mBJ run on wurtzite AlP finished: calculated largest Eg near the Fermi energy = 2.680 eV, calculated HOMO-LUMO gap = 2.680 eV; vs lab value: AlP (phase not stated): band gap 2.45 eV (approximate)
PBE+D3(BJ) run on BeBr2 in Ibam, neutral Br vacancy, 30-atom cell (remark: doubtful) finished: calculated largest Eg near the Fermi energy = 2.124 eV
GGA-PBEsol run on Ga3InCd2O8 in No. 166 finished: calculated largest Eg near the Fermi energy = 1.327 eV, calculated HOMO-LUMO gap = 1.327 eV
HSE run on PbS in No. 186 finished: calculated largest Eg near the Fermi energy = 0.712 eV, calculated HOMO-LUMO gap = 0.712 eV; vs lab value: PbS (Fm-3m): band gap 0.42 eV (300 K)
optB88-vdW run on InSb3Se3Te3, Te_Se× (site 1 of 3) in a sheet, 20 atoms/cell finished: calculated largest Eg near the Fermi energy = 0.469 eV, calculated HOMO-LUMO gap = 0.469 eV
GGA-PBEsol run on SnSe2, V_Se× in a sheet, 36 atoms/cell finished: calculated largest Eg near the Fermi energy = 0.660 eV, calculated HOMO-LUMO gap = 0.000 eV
HSE run on W2SSe3 in No. 156, Te_Se (site 2 of 3), 1-in-12 replacement finished: calculated largest Eg near the Fermi energy = 1.201 eV, calculated HOMO-LUMO gap = 1.201 eV
GGA-PBE run on AlSc3N4 in No. 166 finished: calculated largest Eg near the Fermi energy = 0.229 eV, calculated HOMO-LUMO gap = 0.229 eV
GGA-PBE run on Zn2TeSe in No. 115, S_Te, 1-in-8 replacement finished: calculated largest Eg near the Fermi energy = 0.892 eV, calculated HOMO-LUMO gap = 0.892 eV; vs lab value: undoped ZnSe0.5Te0.5 (alloy, F-43m): band gap 2.3 eV
PBE0 run on HfZrSi2O8 in I-4m2, neutral O vacancy (site 1 of 2), 36-atom cell finished: calculated largest Eg near the Fermi energy = 4.705 eV, calculated HOMO-LUMO gap = 4.705 eV
DFT-LDA run on GeSe2 in No. 122, V_Ge×, 24 atoms/cell finished: calculated largest Eg near the Fermi energy = 1.036 eV, calculated HOMO-LUMO gap = 1.036 eV; vs lab value: undoped GeSe2 (amorphous): optical gap 2.2 eV (optical absorption)
DFT-LDA run on Si7Sb in No. 166, dopants far apart finished: calculated largest Eg near the Fermi energy = 0.214 eV, calculated HOMO-LUMO gap = 0.000 eV
DFT-LDA run on Ti2ZrPb3O9 in No. 99, V_O× (site 1 of 6), 30 atoms/cell finished: calculated largest Eg near the Fermi energy = 0.882 eV, calculated HOMO-LUMO gap = 0.681 eV
mBJ run on SiGe in No. 160, +0.5% in-plane biaxial strain, (0001)-oriented (pseudocubic {111}) finished: calculated largest Eg near the Fermi energy = 1.112 eV, calculated HOMO-LUMO gap = 1.112 eV; vs lab value: Si0.5Ge0.5 (alloy, amorphous): optical gap 1.45 eV (film, hydrogenated a-Si,Ge:H, about 50 at.% Ge, glow discharge, Tauc plot)
r2SCAN+D3(BJ) run on InGaAlAs3 in Pmm2 finished: calculated largest Eg near the Fermi energy = 1.021 eV, calculated HOMO-LUMO gap = 1.021 eV
GGA-PBEsol run on Li2TaNbO6 in R3, Hf substituting for Ta, 1 in 4 finished: calculated largest Eg near the Fermi energy = 3.410 eV, calculated HOMO-LUMO gap = 0.000 eV
GGA-PBEsol run on ZnMgO2 in No. 26, Ag_Mg, 1-in-8 replacement finished: calculated largest Eg near the Fermi energy = 1.256 eV, calculated HOMO-LUMO gap = 0.079 eV; vs lab value: ZnMgO2 (alloy, P63mc): band gap 4.5 eV (film)
PBE0@PBE run on GaIn3O6 in No. 146, Al_Ga, 1-in-4 replacement finished: calculated largest Eg near the Fermi energy = 3.414 eV, calculated HOMO-LUMO gap = 3.414 eV
revTPSS run on HfSe2, Br substituting for Se in a sheet, 12.5% Br finished: calculated largest Eg near the Fermi energy = 0.531 eV, calculated HOMO-LUMO gap = 0.000 eV
HSE06@PBE run on In3AlP4 in No. 215 finished: calculated largest Eg near the Fermi energy = 1.764 eV, calculated HOMO-LUMO gap = 1.764 eV; vs lab value: In3AlP4 (alloy, P63mc): band gap 2.05 eV (nanostructure, 300 K, cathodoluminescence)
HSE06@PBE run on Cs2LiInCl6 in Fm-3m finished: calculated largest Eg near the Fermi energy = 4.330 eV, calculated HOMO-LUMO gap = 4.330 eV
HSE06@PBE run on ZnBa2Sb2 in No. 15 finished: calculated largest Eg near the Fermi energy = 0.722 eV, calculated HOMO-LUMO gap = 0.722 eV
PBE+D3(BJ) run on Al2GaInO6 in No. 8, Hg_Al (6-fold site), 1-in-6 replacement (remark: doubtful: a missing or small moment may come from starting with too little spin, or none) finished: calculated largest Eg near the Fermi energy = 1.884 eV, calculated HOMO-LUMO gap = 0.000 eV
GGA-PBEsol run on GaAl5As6 in Cm, neutral Ga-on-Al antisite (site 2 of 5), 36-atom cell finished: calculated largest Eg near the Fermi energy = 1.211 eV, calculated HOMO-LUMO gap = 1.211 eV
HSEsol run on SnRbCsI6 in No. 216 finished: calculated largest Eg near the Fermi energy = 2.045 eV, calculated HOMO-LUMO gap = 0.589 eV
PBE0 run on AgHF2 in No. 166, F_i×, 52 atoms/cell (remark: doubtful: the k-mesh, or the interpolation on it, may be too coarse) finished: calculated largest Eg near the Fermi energy = 3.319 eV, calculated HOMO-LUMO gap = 1.039 eV
GGA-PBEsol run on Al3GaPAs3 in No. 160 finished: calculated largest Eg near the Fermi energy = 1.101 eV, calculated HOMO-LUMO gap = 1.101 eV
HSE06@PBE run on Ta2YLaO8 in No. 3 finished: calculated largest Eg near the Fermi energy = 5.871 eV, calculated HOMO-LUMO gap = 5.871 eV
HSE06@PBE run on Pb4S2SeTe in No. 10 finished: calculated largest Eg near the Fermi energy = 0.701 eV, calculated HOMO-LUMO gap = 0.701 eV
PBE0 run on Ni3Pd3Rb4S8 in No. 5, Cr_Ni (site 3 of 3), 1-in-6 replacement finished: calculated largest Eg near the Fermi energy = 2.579 eV, calculated HOMO-LUMO gap = 2.579 eV, M_tot per cell = 4 μ_B, highest spin moment of any atom = 3.306 μ_B
mBJ run on t-ZrO2, Nb_Zr, 1-in-8 replacement finished: calculated largest Eg near the Fermi energy = 3.256 eV, calculated HOMO-LUMO gap = 0.945 eV; vs lab value: undoped ZrO2 (tetragonal, P42/nmc): band gap 5.8 eV
GGA-PBEsol run on SrZn2P2 in P-3m1, Ge substituting for P, 1 in 12 finished: calculated largest Eg near the Fermi energy = 0.480 eV, calculated HOMO-LUMO gap = 0.000 eV; vs lab value: undoped SrZn2P2 (P-3m1): band gap 1.7 eV (powder, diffuse reflectance)